Simulation summary

Within DFT (PBE), zinc-blende GaN (space group F-43m) (+1.5% biaxial strain in the (001) plane) is found to have a mass per unit volume of 5.829 g cm⁻³, a nearest-neighbor distance averaged over all atoms of 1.979 Å, a smallest first-neighbour distance of nitrogen of 1.979 Å, a maximum first-shell N–neighbour separation r_max of 1.979 Å and an ε⊥ (normal to the (001) plane) of -1.581 %. Experiment gives unstrained GaN (zincblende, F-43m) a density of 6.095 g/cm³.

tetragonal SnSi₂CO₈ (space group P4̄m2) was studied in DFT (PBEsol), where its mass per unit volume equals 2.511 g cm⁻³, its nearest-neighbor distance averaged over all atoms equals 1.536 Å, its cell length a equals 5.159 Å, its lattice constant c equals 7.824 Å and its average C-site bond length (4 nearest neighbors) equals 1.388 Å.

cubic TaC (-2.4% (001) biaxial strain) was studied in DFT (PBE), where its mass per unit volume equals 14.83 g cm⁻³, its nearest-neighbor distance averaged over all atoms equals 2.186 Å, its smallest first-neighbour distance of carbon equals 2.186 Å, its maximum first-shell C–neighbour separation r_max equals 2.261 Å and its ε⊥ (normal to the (001) plane) equals 0.978 %. In experiments on unstrained TaC (rock salt, Fm-3m), the density is 14800 kg/m³, or 14.8 g/cm³.

Within DFT (PBEsol), tetragonal FeRuY₂Si₂ (space group P4̄m2) is found to have a mass per unit volume of 6.025 g cm⁻³, a nearest-neighbor distance averaged over all atoms of 2.548 Å, a cell length a of 4.079 Å, a lattice constant c of 6.476 Å and an average Y-site bond length (10 nearest neighbors) of 3.014 Å.

rhombohedral Mg₃PbS₄ (space group R3m) was studied in DFT (PBE), where its mass per unit volume equals 3.288 g cm⁻³, its nearest-neighbor distance averaged over all atoms equals 2.514 Å, its cell length a equals 4.087 Å, its lattice constant c equals 42.76 Å and its average Mg-site bond length (4 nearest neighbors) equals 2.480 Å.

Within DFT (PBEsol), monoclinic Al₆N₅P (space group Cm) is found to have a mass per unit volume of 3.082 g cm⁻³, a nearest-neighbor distance averaged over all atoms of 1.933 Å, a cell length a of 11.83 Å, a lattice constant b of 3.237 Å, a lattice constant c of 7.676 Å and a β angle of the conventional unit cell of 105.4 °.

tetragonal CdFeNa₂As₂ (space group P4̄m2) (AFM, alternating (110) planes) was studied in DFT (PBEsol), where its mass per unit volume equals 4.881 g cm⁻³ and its nearest-neighbor distance averaged over all atoms equals 2.766 Å.

monoclinic PCl₅ (space group P2₁/c) was studied in PBE+D3(BJ), where its mass per unit volume equals 1.984 g cm⁻³, its nearest-neighbor distance averaged over all atoms equals 2.077 Å and its average P-site bond length (5 nearest neighbors) equals 2.084 Å. In experiments on PCl5 (P4/n), the density is 2100 kg/m³ (298 K).

Within DFT (PBEsol), cubic ZrBaO₃ (-2.4% strain applied along the [001] axis) is found to have a mass per unit volume of 6.328 g cm⁻³, a nearest-neighbor distance averaged over all atoms of 2.248 Å, a smallest first-neighbour distance of zirconium of 2.045 Å, a maximum first-shell Zr–neighbour separation r_max of 2.106 Å and an avg. transverse strain εT of 0.517 %. When unstrained ZrBaO3 (cubic, Pm-3m) is measured, the density is 6.26 g/cm³ (theoretical density).

Bi7AsTe4 (space group P3m1) was studied in PBE+D3(BJ), where its mass per unit volume equals 8.855 g cm⁻³, its nearest-neighbor distance averaged over all atoms equals 3.067 Å, its cell length a equals 4.262 Å, its lattice constant c equals 24.41 Å and its average distance from the Te site to its first coordination shell equals 3.212 Å.

antifluorite K2PtCl6 (space group Fm-3m) was studied in DFT (PBE), where its mass per unit volume equals 3.219 g cm⁻³, its nearest-neighbor distance averaged over all atoms equals 2.611 Å, its cell length a equals 10.01 Å and its average distance from the Cl site to its first coordination shell equals 2.345 Å. In the lab, it shows a density of 3.5 g/cm³ (cubic, 298 K) and a = 9.73 Å (K2PtCl6 type).

trigonal YLaO₃ (space group P3m1) was studied in DFT (PBEsol), where its mass per unit volume equals 6.273 g cm⁻³, its nearest-neighbor distance averaged over all atoms equals 2.307 Å, its cell length a equals 3.777 Å, its lattice constant c equals 5.911 Å and its average Y-site bond length (4 nearest neighbors) equals 2.220 Å.

Within r2SCAN meta-GGA, cubic TlCsBr₃ (space group Fm3̄m) is found to have a mass per unit volume of 4.796 g cm⁻³, a nearest-neighbor distance averaged over all atoms of 3.075 Å, a cell length a of 11.69 Å and an average distance from the Br site to its first coordination shell of 2.772 Å.

Within DFT (PBE), monoclinic Ga₂Te₃ (space group Cc) is found to have a mass per unit volume of 5.295 g cm⁻³, a nearest-neighbor distance averaged over all atoms of 2.636 Å, a cell length a of 7.344 Å, a lattice constant b of 12.88 Å, a lattice constant c of 7.317 Å and a β angle of the conventional unit cell of 108.8 °. When Ga2Te3 (sphalerite, F-43m) is measured, the density is 5.75 g/cm³.

rhombohedral Al₂Ga₃Y₂N₇ (space group R3m) was studied in DFT (PBEsol), where its mass per unit volume equals 6.098 g cm⁻³, its nearest-neighbor distance averaged over all atoms equals 2.158 Å, its cell length a equals 3.114 Å, its lattice constant c equals 52.44 Å and its average Ga-site bond length (6 nearest neighbors) equals 2.157 Å.

hexagonal TlZnGd (space group P6₃/mmc) was studied in DFT (PBEsol), where its mass per unit volume equals 10.48 g cm⁻³, its nearest-neighbor distance averaged over all atoms equals 2.879 Å, its cell length a equals 4.677 Å, its lattice constant c equals 7.145 Å and its average Gd-site bond length (12 nearest neighbors) equals 3.237 Å.

Within DFT (PBE), orthorhombic NbScO₄ (space group Cmmm) is found to have a mass per unit volume of 4.635 g cm⁻³, a nearest-neighbor distance averaged over all atoms of 2.004 Å, a cell length a of 6.693 Å, a lattice constant b of 6.906 Å, a lattice constant c of 3.129 Å and an average Sc-site bond length (6 nearest neighbors) of 2.115 Å.

orthorhombic NiSi (space group Pmmn) was studied in DFT (PBE), where its mass per unit volume equals 6.155 g cm⁻³, its nearest-neighbor distance averaged over all atoms equals 2.354 Å, its cell length a equals 3.032 Å, its lattice constant b equals 3.275 Å, its lattice constant c equals 4.716 Å and its shortest distance between nickel and a neighbouring atom equals 2.354 Å. Experiment gives it a = 3.021 Å (synchrotron powder XRD, on the paper's own axes). Experiment gives NiSi (B31 (MnP type), Pnma) a density of 5.86 g/cm³.

Within DFT (PBE), MgCuF4 (space group Cmmm) is found to have a mass per unit volume of 3.921 g cm⁻³, a nearest-neighbor distance averaged over all atoms of 2.008 Å, a cell length a of 6.573 Å, a lattice constant b of 6.654 Å, a lattice constant c of 3.173 Å and an average Cu-site bond length (6 nearest neighbors) of 2.049 Å.

Within rev-vdW-DF2, WRe3Te8 (space group Imm2) is found to have a mass per unit volume of 9.541 g cm⁻³, a nearest-neighbor distance averaged over all atoms of 2.696 Å, a cell length a of 3.456 Å, a lattice constant b of 27.64 Å, a lattice constant c of 6.426 Å and an average Re-site bond length (6 nearest neighbors) of 2.706 Å.

Within DFT-LDA, tetragonal Sn₈Ni₃Co (space group P4/mmm) is found to have a mass per unit volume of 8.605 g cm⁻³, a nearest-neighbor distance averaged over all atoms of 2.639 Å, a cell length a of 4.316 Å, a lattice constant c of 12.28 Å and an average distance from the Sn site to its first coordination shell of 2.821 Å.

cubic AlCuAgPt (space group F4̄3m) was studied in DFT (PBEsol), where its mass per unit volume equals 11.29 g cm⁻³, its nearest-neighbor distance averaged over all atoms equals 2.659 Å, its cell length a equals 6.140 Å and its average Pt-site bond length (8 nearest neighbors) equals 2.659 Å.

monoclinic FeLi₂Se₃ (space group C2/m) was studied in DFT (PBEsol), where its mass per unit volume equals 4.901 g cm⁻³, its nearest-neighbor distance averaged over all atoms equals 2.463 Å, its cell length a equals 6.276 Å, its lattice constant b equals 10.90 Å, its lattice constant c equals 6.432 Å and its β angle of the conventional unit cell equals 109.1 °.

Within DFT (PBE), HfWSi4 (space group C2/m) is found to have a mass per unit volume of 8.764 g cm⁻³, a nearest-neighbor distance averaged over all atoms of 2.655 Å, a cell length a of 8.803 Å, a lattice constant b of 3.256 Å, a lattice constant c of 6.752 Å and a β angle of the conventional unit cell of 111.6 °.

Within r2SCAN+D3(BJ), Zr2Se3Te (space group P3m1) is found to have a mass per unit volume of 5.610 g cm⁻³, a nearest-neighbor distance averaged over all atoms of 2.742 Å, a cell length a of 3.747 Å and an average Zr-site bond length (6 nearest neighbors) of 2.762 Å.

Within r2SCAN meta-GGA, chalcopyrite CdSiP₂ is found to have a mass per unit volume of 3.959 g cm⁻³, a nearest-neighbor distance averaged over all atoms of 2.332 Å, a cell length a of 5.695 Å, a lattice constant c of 10.47 Å and an average Si-site bond length (4 nearest neighbors) of 2.253 Å. Measurements on CdSiP2 (I-42d) find a density of 4 g/cm³ (chalcopyrite) and a = 5.678, c = 10.431 Å (chalcopyrite, 298 K).

rhombohedral ScInZn₃O₆ (space group R3m) was studied in DFT (PBEsol), where its mass per unit volume equals 5.497 g cm⁻³, its nearest-neighbor distance averaged over all atoms equals 1.991 Å, its cell length a equals 3.356 Å, its lattice constant c equals 41.99 Å and its average Sc-site bond length (5 nearest neighbors) equals 2.012 Å.

Within r2SCAN meta-GGA, cubic perovskite ZrPbO₃ is found to have a mass per unit volume of 7.993 g cm⁻³, a nearest-neighbor distance averaged over all atoms of 2.252 Å, a cell length a of 4.160 Å and an average Zr-site bond length (6 nearest neighbors) of 2.080 Å. As measured, ZrPbO3 (Pm-3m) has a density of 7.9826 g/cm³ (cubic perovskite, 520 K, X-ray density from lattice constant) and a = 4.15 Å (cubic, 573 K).

hexagonal ordered KCd₀.₅Zn₀.₅As (space group P6̄m2) was studied in DFT (PBEsol), where its mass per unit volume equals 4.046 g cm⁻³, its nearest-neighbor distance averaged over all atoms equals 2.861 Å, its cell length a equals 4.368 Å, its lattice constant c equals 10.08 Å and its average Cd-site bond length (3 nearest neighbors) equals 2.522 Å.

tetragonal SnBaO₃ (space group I4/m) was studied in r2SCAN meta-GGA, where its mass per unit volume equals 5.992 g cm⁻³, its nearest-neighbor distance averaged over all atoms equals 2.101 Å, its cell length a equals 12.96 Å, its lattice constant c equals 4.013 Å and its average Sn-site bond length (4 nearest neighbors) equals 2.044 Å. Experimentally, SnBaO3 (cubic perovskite, Pm-3m) has a density of 7.23 g/cm³ (calculated from measured lattice constant).

Within r2SCAN meta-GGA, tetragonal SnPtMn (space group P4₂/mmc) is found to have a mass per unit volume of 10.05 g cm⁻³, a nearest-neighbor distance averaged over all atoms of 2.708 Å, a cell length a of 4.312 Å, a lattice constant c of 6.555 Å and an average Sn-site bond length (10 nearest neighbors) of 2.959 Å.

Within DFT (PBE), tetragonal TaLuO₄ (space group P4̄m2) is found to have a mass per unit volume of 10.39 g cm⁻³, a nearest-neighbor distance averaged over all atoms of 2.062 Å, a cell length a of 3.550 Å, a lattice constant c of 5.324 Å and an average Lu-site bond length (4 nearest neighbors) of 2.121 Å. In the lab, TaLuO4 (phase not stated) shows a density of 9.75 g/cm³.